[HISS] IrCoAl2 (Fm-3m), cell parameters taken from IrRhAl2: net magnetic moment μ = 0.25 μB per atom
[LDA+U] FeCuN (P4/nmm): net magnetic moment μ = 1.24 μB per atom
[HSE03] FrFeF6 (R-3m), cell parameters taken from FrRuF6: net magnetic moment μ = 0.38 μB per atom
[PBEsol+SOC] Co9Ni2Ir (P-62m): net magnetic moment μ = 1.36 μB per atom
[optB88-vdW] V3S2Se4 (P-3m1), cell parameters taken from Sn3S2Se4: net magnetic moment μ = 0.38 μB per atom
[HSE06] cobalt monoboride (P6_3/mmc), cell parameters taken from PtB: net magnetic moment μ = 0.99 μB per atom
[r2SCAN+D3(BJ)+SOC] NbReSSe3 (P3m1): net magnetic moment μ = 0.09 μB per atom
[rev-vdW-DF2] PtMn (P4/mmm), uniaxial strain ∥ [001]: -0.8%: net magnetic moment μ = 0.00 μB per atom
[optB88-vdW] Fe3Pt3Sb2As (P-6), on the lattice of Fe3Ni3Sb2As: net magnetic moment μ = 0.71 μB per atom
[PBEsol] FePt5 (Cmmm): net magnetic moment μ = 0.75 μB per atom
[WC] Heusler Co2MnGa (Fm-3m), +1% (111) biaxial strain: net magnetic moment μ = 1.02 μB per atom; vs expt.: unstrained Co2MnGa (Fm-3m): saturation moment per atom 1.018 μB (single crystal, 5 K, SQUID magnetometry)
[WC] ordered Mg0.5Cd0.5CuO2 (R3m) (remark: doubtful: the run may have ended in a false, metastable or unconverged electronic or spin state): net magnetic moment μ = 0.00 μB per atom
[PBEsol] VFeF6 (R-3), -2% (0001) biaxial strain: net magnetic moment μ = 0.38 μB per atom
[HSE06] ZrVBi (I4/mmm): net magnetic moment μ = 0.24 μB per atom
[HSE06] L12-ordered Fe3Pt: net magnetic moment μ = 2.45 μB per atom; vs expt.: saturation moment per atom 2.2 μB (Cu3Au (L1_2) type, ordered, extrapolated to 0 K, magnetization)
[LAK] Ti2FeIr2PtAl2 (P-4m2): net magnetic moment μ = 0.13 μB per atom
[r2SCAN+rVV10] Ni3AgN (Pm-3m), -3% biaxial strain in the (001) plane: net magnetic moment μ = 0.22 μB per atom
[HSE06] ScMnNiRh (Pmmm): net magnetic moment μ = 1.27 μB per atom
[HSEsol] Ni4Au (C2/m): net magnetic moment μ = 0.71 μB per atom
[HISS] Cs2NiF5 (P4/mmm): net magnetic moment μ = 0.00 μB per atom
[PBEsol+SOC] Ba3IrO6 (C2/m) (remark: not the ground state): net magnetic moment μ = 0.23 μB per atom
[optB86b-vdW+SOC] BaMn2PAs (I4mm): net magnetic moment μ = 0.58 μB per atom
[r2SCAN] Mo2TiS3Se3 (R3), cell parameters taken from Zr2TiS3Se3: net magnetic moment μ = 0.44 μB per atom
[r2SCAN] Hf4CoAg (P4/mmm): net magnetic moment μ = 0.18 μB per atom
[optPBE-vdW] VRh2Sn (I4/mmm): net magnetic moment μ = 0.32 μB per atom
[r2SCAN] Rh2Co3Ni (C2/m): net magnetic moment μ = 1.38 μB per atom
[LDA] RuPdNi2 (P4/mmm), cell parameters taken from MnPdNi2: net magnetic moment μ = 0.00 μB per atom
[SOGGA] Zn2VO4 (Fd-3m): net magnetic moment μ = 0.14 μB per atom
[optB86b-vdW+SOC] AgMnO2 (C2/m), +1% (100) biaxial strain (remark: not the ground state): net magnetic moment μ = 1.00 μB per atom
[r2SCAN] hexagonal MnCoGe (P63/mmc): net magnetic moment μ = 1.45 μB per atom; vs expt.: saturation moment per atom 0.9 μB (Ni2In type)
[AM05] Co2IrZn (P4/mmm): net magnetic moment μ = 0.98 μB per atom
[SCAN] Fe8B3C (P422): net magnetic moment μ = 1.52 μB per atom